Computed values

WC predicts that TaWSi (P3m1) has a density of states within about 0.2 eV of the Fermi level of 0.571 states/eV per atom and a mean Fermi velocity of 5.147 10⁵ m/s. optB86b-vdW predicts that cubic AgAl (P213) has a density of states within about 0.2 eV of the Fermi level of 0.245 states/eV per atom. RPBE gives alpha-Ta2C (P-3m1) (-2.4% biaxial strain in the (0001) plane) a density of states within about 0.2 eV of the Fermi level of 0.226 states/eV per atom, an energy relative to the unstrained cell of 29.25 meV/atom and a mean in-plane stress, positive in tension of -14.12 GPa. PBE predicts that trigonal Ti2Mo (P-3m1) has a density of states within about 0.2 eV of the Fermi level of 1.325 states/eV per atom and a mean Fermi velocity of 2.681 10⁵ m/s. r2SCAN gives WSiC2 (P3m1) a density of states within about 0.2 eV of the Fermi level of 0.253 states/eV per atom, a mean Fermi velocity of 4.809 10⁵ m/s, a Drude plasma energy (mean over directions) of 3.839 eV, a Drude plasma energy (in the basal plane) of 3.816 eV, a Drude plasma energy (along c) of 3.885 eV and a resistivity times mean free path, ρλ (mean over directions) of 17.58 10⁻¹⁶ Ω m². PBEsol gives cubic Cu3Al (Pm-3n) (same cell size and shape as Mo3Al) (remark: doubtful) a density of states within about 0.2 eV of the Fermi level of 0.294 states/eV per atom. r2SCAN gives trigonal TiZr2N3 (P-3m1) a density of states within about 0.2 eV of the Fermi level of 0.344 states/eV per atom. LDA gives tetragonal IrSe2 (iridium diselenide) (P42/mnm) a density of states within about 0.2 eV of the Fermi level of 1.106 states/eV per atom. r2SCAN predicts that In (Cmce) has a density of states within about 0.2 eV of the Fermi level of 0.231 states/eV per atom, a mean Fermi velocity of 7.282 10⁵ m/s, a Drude plasma energy (mean over directions) of 4.930 eV and a resistivity times mean free path, ρλ (mean over directions) of 24.64 10⁻¹⁶ Ω m². Measurements on In (I4/mmm) find a plasma energy of 10.9 eV (unrestricted Drude plus two-Lorentz fit). r2SCAN predicts that tetragonal LaLiSi3 (I4mm) (same cell size and shape as LaRhSi3) has a density of states within about 0.2 eV of the Fermi level of 0.349 states/eV per atom, a Drude plasma energy (mean over directions) of 5.729 eV, a Drude plasma energy (in the basal plane) of 6.826 eV, a Drude plasma energy (along c) of 2.298 eV, a resistivity times mean free path, ρλ (mean over directions) of 13.00 10⁻¹⁶ Ω m² and a resistivity times mean free path, ρλ (in the basal plane) of 9.356 10⁻¹⁶ Ω m². PBEsol gives hcp zinc (P63/mmc) ((0001) biaxial strain, ε = +1.2%) (remark: doubtful: the average over energy may be far from the value at the Fermi level itself, and can even change the other way) a density of states within about 0.2 eV of the Fermi level of 0.217 states/eV per atom. LDA gives rutile osmium dioxide a density of states within about 0.2 eV of the Fermi level of 0.482 states/eV per atom. LDA (VWN) predicts that tetragonal NiCu2Ag (P4/mmm) has a density of states within about 0.2 eV of the Fermi level of 0.528 states/eV per atom. LDA gives α-calcium ((001) biaxial strain, ε = -4.5%) a density of states within about 0.2 eV of the Fermi level of 1.259 states/eV per atom, a mean Fermi velocity of 3.181 10⁵ m/s, a Drude plasma energy (mean over directions) of 3.250 eV, a Drude plasma energy (in the basal plane) of 3.307 eV, a Drude plasma energy (along c) of 3.133 eV and a resistivity times mean free path, ρλ (mean over directions) of 14.92 10⁻¹⁶ Ω m². r2SCAN gives cubic SnGe (F-43m) ((001) biaxial strain, ε = +3%) a density of states within about 0.2 eV of the Fermi level of 0.029 states/eV per atom, an energy relative to the unstrained cell of 13.75 meV/atom and a mean in-plane stress, positive in tension of 2.527 GPa. PBE gives TaMo2 (I4/mmm) (on the lattice of WMo2) a density of states within about 0.2 eV of the Fermi level of 0.432 states/eV per atom, a mean Fermi velocity of 7.943 10⁵ m/s, a shear modulus (Hill average) of 123.0 GPa, a Young's modulus (Hill average) of 321.8 GPa, an elastic constant C11 of 476.3 GPa and an elastic constant C12 of 180.4 GPa. r2SCAN predicts that tetragonal CdSnSe2 (P-4m2) (same cell size and shape as CdZnSe2) (remark: doubtful) has a density of states within about 0.2 eV of the Fermi level of 0.142 states/eV per atom. PBEsol gives L1₁-ordered PtCu (10 GPa) (remark: doubtful) a density of states within about 0.2 eV of the Fermi level of 0.405 states/eV per atom and a Drude plasma energy (along c) of 5.159 eV. RPBE gives B2 CoGa (Pm-3m) a density of states within about 0.2 eV of the Fermi level of 0.644 states/eV per atom, a mean Fermi velocity of 2.453 10⁵ m/s, a Drude plasma energy (mean over directions) of 3.981 eV and a resistivity times mean free path, ρλ (mean over directions) of 14.68 10⁻¹⁶ Ω m². PBEsol predicts that tetragonal CaNi2P2 (I4/mmm) has a density of states within about 0.2 eV of the Fermi level of 0.427 states/eV per atom, a Drude plasma energy (mean over directions) of 4.680 eV, a Drude plasma energy (in the basal plane) of 4.305 eV, a Drude plasma energy (along c) of 5.351 eV, a resistivity times mean free path, ρλ (mean over directions) of 12.13 10⁻¹⁶ Ω m² and a resistivity times mean free path, ρλ (in the basal plane) of 13.71 10⁻¹⁶ Ω m². PBE predicts that 3C-elemental silver ([110], [001] shear strain component = +1.5%) (remark: doubtful) has a density of states within about 0.2 eV of the Fermi level of 0.262 states/eV per atom. LAK gives tetragonal SrCu2As2 (I4/mmm) a density of states within about 0.2 eV of the Fermi level of 0.331 states/eV per atom. AM05 predicts that cubic YB6 (yttrium hexaboride) (Pm-3m) (10 GPa) has a density of states within about 0.2 eV of the Fermi level of 0.115 states/eV per atom. PBEsol gives face-centered cubic gold a density of states within about 0.2 eV of the Fermi level of 0.284 states/eV per atom, a mean Fermi velocity of 13.34 10⁵ m/s, a Drude plasma energy (mean over directions) of 8.939 eV and a resistivity times mean free path, ρλ (mean over directions) of 8.347 10⁻¹⁶ Ω m². In experiments on Au (Fm-3m), the plasma energy is 9.1 eV (Drude plasma energy).